Compound & Symmetry & Functional & Result & observed \\
\hline
InAgSeS & I2$_1$2$_1$2$_1$ & hybrid DFT (HSE06) & heat of formation -0.55 eV/atom & - \\
MnSe & P63/mmc & hybrid DFT (HSE06) & calculated smallest direct band-gap energy E$_g$,dir 2.90 eV; calculated band gap including spin-orbit coupling 2.07 eV & MnSe (F-43m): band gap 3.4 eV (film); MnSe (NaCl type, Fm-3m): band gap 2.5 eV \\